Calculated properties

r²SCAN with HSE06 band edges run on thortveitite-type Sc₂Ge₂O₇, Ge_Sc defect, in the growth that favours it most (remark: The perfect crystal gains by a distortion that a defect or a carrier set off in another calculation, so it is probably unstable at 0 K, and these numbers are for the undistorted form) finished: energy of formation for net charge +1 with the electron chemical potential at the VBM = -2.82 eV, energy of formation for net charge 0 with the electron chemical potential at the VBM = 1.99 eV, energy of formation for net charge -1 with the electron chemical potential at the VBM = 5.29 eV
RPA+ on HSE06's orbitals run on bulk 2H-WS₂, migration of the Co interstitial, 1+ charge state, unpaired electrons: 2 (remark: In earlier runs, with structures that HSE06 relaxed itself, its barrier was 0.54 eV, so r2SCAN's may not suit this or the later methods; The program warned of gap_may_close; this method missed its lab check) finished: migration energy within the (0 0 1) plane = 0.42 eV
r2SCAN meta-GGA run on SrP2 (space group P21/c) finished: theoretical band gap = 1.05 eV [experimental value: band gap = 1.3 eV (UV-vis spectroscopy)]
r²SCAN+rVV10 with HSE06 band edges run on CdS (cadmium sulfide) (space group P6₃mc), Sᵢ defect finished: no. of unpaired e⁻ (charge +2) = 0.00, no. of unpaired e⁻ (charge +1) = 1, no. of unpaired e⁻ (charge 0) = 0.00
r2SCAN meta-GGA run on Ca₃Si₂As₄(010) (space group P2₁/c), Ca₂As-terminated, with As beneath, from the bulk band edges finished: VBM depth below vacuum = 4.42 eV
r2SCAN meta-GGA run on AgAl3As2Se2 (space group P-4m2), (001) surface, ending in half a plane of Ag over Se, from the bulk band edges finished: electron affinity = 3.39 eV
r2SCAN meta-GGA run on La-Au-Ga-Al compound La₂Au₃Ga₄Al (space group P-4m2), (112) surface plane, AuGa-terminated, with La₂AuGa₂Al beneath finished: vacuum work function = 3.89 eV
r²SCAN+rVV10 run on Mg₃CdTe₄ (magnesium cadmium telluride) (space group P-43m) finished: formation enthalpy = -0.90 eV/atom
r2SCAN meta-GGA run on Y11Sn10 (space group I4/mmm), (110) surface, ending in 2 Sn over YSn2 finished: vacuum work function = 3.99 eV
r²SCAN with HSE06 band edges run on Li2Mg2P3O9N (space group P213), O vacancy, site 12b at 0.01 0.89 0.21 (remark: further charges may be stable) finished: photoluminescence linewidth at room temperature for recombination of a conduction-band electron with the defect in charge state +2 = 1.07 eV
r2SCAN meta-GGA run on rock-salt CaS (space group Fm-3m) finished: theoretical band gap = 2.80 eV [experimental value: band gap = 4.43 eV (roughly, an indirect gap between Γ and X, at an unstated temperature)]
r2SCAN meta-GGA run on bcc Ta, vacancy-mediated Ag diffusion on the Ta sublattice finished: 3D migration energy barrier Em = 1.12 eV, highest transition-state energy among solute hops = 1.12 eV, diffusion activation energy = 3.93 eV, monovacancy formation energy = 3.05 eV, binding energy of the solute-vacancy pair (positive when bound) = 0.24 eV
r²SCAN+U run on CuCoO₃ (copper cobalt oxide) (space group R-3), (0001) surface plane, Cu-terminated, with 3 O beneath, from the bulk band edges finished: VBM depth below vacuum = 6.21 eV
r²SCAN+rVV10 with HSE06 band edges run on BaGa2As2 (space group P21/c), Sn on As's site, site 4e at 0.24 0.68 0.05, in the growth that favours it most finished: energy of formation for net charge -1 with the electron chemical potential at the VBM = 1.52 eV
HSE06 hybrid DFT run on MgS₂O₇(101) (space group P-1), terminated by 2 O, with SO₂ beneath, from the bulk band edges finished: electron affinity = 2.34 eV
HSE06 hybrid DFT run on Ca₅Ge₃O₁₁ (space group P-1), N_O defect, site 2i at 0.37 0.34 0.42 finished: transition level ε(0/1+) measured from the VBM = 0.21 eV, transition level ε(0/1+) measured down from the CBM = 4.98 eV, transition level ε(1-/0) measured from the VBM = 1.52 eV, transition level ε(1-/0) measured down from the CBM = 3.67 eV
r2SCAN meta-GGA run on Ba3MgPtO6 (space group R-3c), (01-12) surface, ending in O over BaMg, from the bulk band edges finished: electron affinity = 0.71 eV
r2SCAN meta-GGA run on monoclinic ZrO₂, (Al_Zr + Al_Zr) complex finished: transition level ε(2-/0) measured from the VBM = 1.05 eV
RPA+ on r²SCAN's orbitals run on bulk 2H-MoS₂, migration of the Fe interstitial, neutral charge state, unpaired electrons: 2 (remark: By the program's test, r2SCAN's top is a crossing of two electronic states, and not a smooth saddle; In r2SCAN, at the highest saddle, 1.0 electrons are in levels that lie above the host's conduction edge or under 0.15 eV below it, so they may be the host's, and the defect may not hold this charge there; r2SCAN's gap at that k-point is only 0.30 eV in one structure, and the RPA is unsure at small gaps; this method missed its lab check) finished: migration energy within the (0 0 1) plane = 0.51 eV
r²SCAN+rVV10 run on CaEuBr₄ (calcium europium bromide) (space group P2/m) finished: single-layer electron affinity = 2.71 eV, M_tot (monolayer) = 7 μB per formula unit, monolayer thickness between outermost atomic centers = 3.20 angstrom, single-layer strain on separation from the parent crystal = 0.0 %, centre-to-centre layer separation in the crystal = 6.23 angstrom, min. interlayer contact length = 3.90 angstrom
r2SCAN meta-GGA run on IrO2 (space group Pa-3), (110) surface, ending in O over Ir2O2 finished: surface formation energy = 2.31 J m⁻²
r2SCAN meta-GGA run on Rh₆Sn₄B (rhodium tin boride) (space group P6₃/mmc), (10-10) surface plane, Rh₂Sn₃-terminated, with 4 Rh beneath finished: vacuum work function = 4.35 eV
r2SCAN meta-GGA run on La2W2Si2C (space group C2/m), (100) surface, ending in La over C and, on the other side, ending in Si over W finished: mean surface energy γ = 1.93 J m⁻², average tensile surface stress (τ11 + τ22)/2 = 0.6 N/m
DD-RSH-CAM run on SrAl₂S₄ (strontium aluminum sulfide) (space group Fddd), Alᵢ defect finished: transition level ε(1+/3+) measured from the VBM = 2.17 eV, transition level ε(1+/3+) measured down from the CBM = 3.55 eV, transition level ε(1-/1+) measured from the VBM = 3.79 eV, transition level ε(1-/1+) measured down from the CBM = 1.93 eV, transition level ε(2-/1-) measured from the VBM = 5.56 eV, transition level ε(2-/1-) measured down from the CBM = 0.16 eV